DFT results

With PBEsol+SOC, we obtain for PbSiGe₂ [R3m, rhombohedral] (on the lattice of SnSiGe2) a theoretical band-gap energy of 0.0 eV.

With HSE06+D3(BJ), we obtain for Ti₂ZrHfO₈ [Pm, monoclinic] (+1.5% uniaxial strain along [010], other dimensions held) a theoretical band-gap energy of 4.2 eV.

When BiI (C2/m) is measured, the band gap is 0.14 eV (ARPES on cleaved). Calculations on BiI [P6₃/mmc, hexagonal] with HSE06 hybrid DFT yield a theoretical band-gap energy of 0.0 eV.

With revTPSS, we obtain for SnGe₂Si₅ [P3m1, trigonal] (-1.6% biaxial strain in the (0001) plane) a theoretical band-gap energy of 0.0 eV.

Experiment gives unstrained Mn0.5Cd0.5S (alloy) an optical gap of 2.24 eV (powder, direct-gap plot, (αhν)^2, diffuse reflectance Tauc plot). Calculations on CdMnS2 [Cm] (+0.8% uniaxial strain along [100]) with DFT (PBEsol) yield a theoretical band-gap energy of 0.4 eV.

With HSE06@PBE, we obtain for ZnSO₄ [F4̄3m, cubic] (at 6 GPa) a theoretical band-gap energy of 7.0 eV.

With HSE06 hybrid DFT, we obtain for SnZrO₄ [Cmmm, orthorhombic] a theoretical band-gap energy of 3.6 eV.

With GW (G0W0@PBE), we obtain for Ge₃SiO₈ [P2/m, monoclinic] (-1% biaxial strain in the (100) plane) a theoretical band-gap energy of 4.9 eV.

Calculations on GaYN₂ [P3m1, trigonal] with GW (G0W0@PBE) yield a theoretical band-gap energy of 1.6 eV.

With rSCAN, we obtain for NbTaO₅ [Cmcm, orthorhombic] a theoretical band-gap energy of 1.7 eV.

Measurements on unstrained Ag2O (Pn-3m) find a band gap of 1.35 eV (approximate). With DFT-LDA, we obtain for cuprite-type Ag₂O (+0.8% biaxial strain in the (001) plane) a theoretical band-gap energy of 0.0 eV.

In experiments on SnS (Pnma), the band gap is 1.06 eV (single crystal, XPS and inverse photoemission). With DFT (PBEsol), we obtain for SnS [P6₃mc, hexagonal] a theoretical band-gap energy of 0.6 eV.

Calculations on Rb2O6IBr [R3m] (+0.5% biaxial strain in the (10-10) plane) with DFT (PBEsol) yield a theoretical band-gap energy of 3.2 eV.

With HSE06@PBE, we obtain for Ga₃InSe₃S [P3m1, trigonal] (+1.6% biaxial strain in the (0001) plane) a theoretical band-gap energy of 1.0 eV.

With DFT (PBEsol), we obtain for Ti₅Zr [P6̄m2, hexagonal] (+1% uniaxial strain along [11-20]) a theoretical band-gap energy of 0.0 eV.

With r2SCAN+rVV10, we obtain for Zr₂GeSiO₈ [Pmmm, orthorhombic] a theoretical band-gap energy of 2.0 eV.

With PBEsol+D3, we obtain for BaB₂S₄ [Cc, monoclinic] a theoretical band-gap energy of 2.4 eV.

With DFT (PBEsol), we obtain for ZnMg₅O₆ [P31m, trigonal] (+1% biaxial strain in the (10-10) plane) a theoretical band-gap energy of 2.9 eV.

With DFT (PBE), we obtain for a two-dimensional structure of SnTaTe₄ (+2% biaxial strain in its plane) a theoretical band-gap energy of 0.0 eV.

In experiments on unstrained HgTe (F-43m), the band gap is 0.0 eV (300 K). Calculations on HgTe [F-43m] (+2.4% uniaxial strain along [001], other dimensions held) with DFT (PBEsol) yield a theoretical band-gap energy of 0.0 eV.

Calculations on Na6SnWO8 [P2] with PBE0@PBE yield a theoretical band-gap energy of 5.2 eV.

Calculations on Pt₃Se₄Te₂ [P3̄m1, trigonal] (+1.5% biaxial strain in the (0001) plane) with DFT-LDA yield a theoretical band-gap energy of 0.0 eV.

Calculations on AlGaBN₃ [P3m1, trigonal] (at 4 GPa) with HSE06@PBE yield a theoretical band-gap energy of 4.2 eV.

When unstrained CrB (orthorhombic, Bf type, Cmcm) is measured, the band gap is 0 eV (metallic, no gap). Calculations on orthorhombic CrB (+2% uniaxial strain along [010]) with DFT-LDA yield a theoretical band-gap energy of 0.0 eV.